First-principles data

C10H24Cu2N4O8 (P-1), 1 GPa | HISS (remark: not the ground state) | calculated E_gap: 4.36 eV
6H-ZnS | DFT-LDA | electron effective mass: 0.16 m₀; vs observed: ZnS (phase not stated): electron mass = 0.28 m_e (300 K)
TiO2 (Pnma) | revTPSS | hole conductivity effective mass (directional harmonic mean): 2.981 m₀; vs observed: TiO2 (anatase, I41/amd): hole mass = 0.8 m_e
PuAl2 (P6/mmm) | GGA-PBEsol (remark: not the ground state) | magnetization M: 1.71 μB per atom
Na2IrF6 (P-31m), 7.5 GPa | r2SCAN meta-GGA (remark: doubtful: the run may have ended in a false, metastable or unconverged electronic or spin state) | DOS within ~0.2 eV of E_F: 0.664 states/eV per atom | spin polarisation in the vicinity of the Fermi level: -99.55 % | maximum local spin moment: 0.576 μB
FeGa2 (P4/mmm) | MACE-MPA-0 (machine-learned potential) (remark: not the ground state) | ΔH_f: -0.23 eV atom⁻¹
TaSn3S8 (P-3m1), ε_biax = -0.5% in the (0001) plane | HSE06+D3(BJ) | DOS within ~0.4 eV of E_F: 0.124 states/eV per atom
NbSe2 (P63/mmc), +3% strain along the [1-100] axis, no transverse cell relaxation | MVS | DOS within ~0.4 eV of E_F: 0.618 states/eV per atom
C6H18AlCl3N2 (Pnma) | r2SCAN+D3(BJ) | volume: 9.8 Å3/atom; vs observed: volume = 10.38 Å³/atom (203 K, diffraction)
MgLaLuO4 (Aem2) | SCAN | calculated E_gap: 4.42 eV
beta-Co, ↑↑ spin arrangement | WC | magnetization M: 1.60 μB per atom; vs observed: Co (fcc, Fm-3m): saturation moment per atom = 1.74 μB (saturation magnetization)
Ba3Ta2CrO9 (P-3m1) | r2SCAN meta-GGA | DOS within ~0.4 eV of E_F: 0.143 states/eV per atom | spin polarisation in the vicinity of the Fermi level: -64.93 % | maximum local spin moment: 2.316 μB
Hf2C (P-3m1) | GGA-PBEsol | DOS within ~0.2 eV of E_F: 0.654 states/eV per atom | average Fermi velocity: 3.361 10⁵ m/s | G_Hill: 69.82 GPa | Hill-averaged Young's modulus: 179.9 GPa | C11: 323.1 GPa | C12: 51.41 GPa
MgGeN2 (R-3m), +1% uniaxial strain parallel to [1-100] | TM | volume: 9.5 Å3/atom
Y2ScGaN4 (C2/m) | GGA-PBEsol | incompressibility: 179 GPa
Ti5Co6Cu (Immm), +1.5% uniaxial strain parallel to [001] | r2SCAN meta-GGA | DOS within ~0.4 eV of E_F: 0.886 states/eV per atom | strain energy: 1.076 meV atom⁻¹ | uniaxial stress (tension positive): 1.619 GPa
GaCdBi2 (Fm-3m) | DFT-LDA | volume: 25.2 Å3/atom
HfZr2S5Te (P1), ε_biax = +2% in the (001) plane | optPBE-vdW | hole conductivity effective mass (directional harmonic mean): 0.858 m₀
GeBiSbTe4, two-dimensional (2D) nanosheet | HSE06 hybrid DFT | ΔH_f: -0.13 eV atom⁻¹
Ni3PdSn3 (Cm) | DFT-LDA (remark: doubtful: it includes the strain energy of another functional's geometry) | ΔH_f: -0.25 eV atom⁻¹
Sc3Zn4Si2 (P-62m) | HSEsol+SOC | volume: 16.2 Å3/atom
LuInS3 (Cmc21) | BLYP+D3(BJ) (remark: doubtful: it includes the strain energy of another functional's geometry) | ΔH_f: -1.55 eV atom⁻¹
TiZrPtS6 (P3m1), 3 GPa | HSE06+D3(BJ) | calculated lowest direct band-gap energy E_dir: 0.716 eV
rock-salt HgS (Fm-3m) | MACE-MPA-0 (machine-learned potential) | volume: 21.9 Å3/atom; vs observed: HgS (F-43m): volume = 25.05 Å³/atom (diffraction)
NaZn2AlSe4 (I-42m) | PET-OMat-S (machine-learned potential) | softest optical mode frequency at q = 0 (negative if unstable): 57.57 cm^-1
PbSn4S5 (R-3m), +2.4% uniaxial strain parallel to [0001] | r2SCAN meta-GGA | volume: 25.1 Å3/atom
AlSe, sheet | r2SCAN meta-GGA | CBM depth below vacuum: 3.75 eV
rhombohedral Ba2BiTaO6 | LAK | median of the energy distribution of optical transitions: 7.418 eV
Tl2NbO3F (I4mm) | SevenNet-0 (machine-learned potential) (remark: without LO-TO splitting) | highest optical phonon frequency at Γ: 712 cm^-1
Cu4Hg2SnGeSe8 (Amm2) | HSE06 hybrid DFT | calculated E_gap: 0.39 eV
N (P63/mmc) | HSE06+D3 | cell length a: 3.668 Å | ρ: 1.075 g/cm3 | mean nearest-neighbour (NN) spacing: 1.102 Å | smallest first-neighbour distance of nitrogen: 1.102 Å | longest N–neighbour distance in the first coordination sphere: 1.102 Å; vs observed: a = 4.046, c = 6.629 Å (β-N, stable above 35.6 K), density = 0.987 g/cm³ (hexagonal, 40 K, X-ray)
GeSi3C3Sn (P3m1) | PBEsol+SOC | DOS within ~0.4 eV of E_F: 0.130 states/eV per atom